First-principles data

- K$_{2}$PdAs$_{2}$ [Cmcm]: PET-MAD-S 1.6 (machine-learned potential) formation energy from the elements -0.6 eV/atom
- Bi2Sb2SeTe5 [Cm]: r²SCAN (remark: doubtful: it includes the strain energy of another functional's geometry) formation energy from the elements -0.2 eV/atom
- Bi2BrI5 [Cm]: LDA+SOC (remark: doubtful: it includes the strain energy of another functional's geometry) formation energy from the elements -0.8 eV/atom
- epsilon-FeSi-type NiSi: r²SCAN (remark: doubtful: it includes the strain energy of another functional's geometry) formation energy from the elements -0.4 eV/atom; vs observed: NiSi (Pnma): formation enthalpy -86.3 kJ/mol
- rutile SnO2 [P42/mnm]: PBEsol formation energy from the elements -1.7 eV/atom; vs observed: formation enthalpy -577.63 kJ/mol (tetragonal, 298 K)
- Cd$_{2}$Zn$_{2}$S$_{3}$Se [Pm]: PET-OMat-S (machine-learned potential) formation energy from the elements -0.7 eV/atom
- W$_{3}$S$_{4}$Se$_{2}$ [Cm]: PET-OMAD-S+D3(BJ) (machine-learned potential) formation energy from the elements -0.9 eV/atom
- Sn$_{2}$Si$_{9}$Ge [Fmm2]: PET-MAD-S 1.6 (machine-learned potential) formation energy from the elements 0.2 eV/atom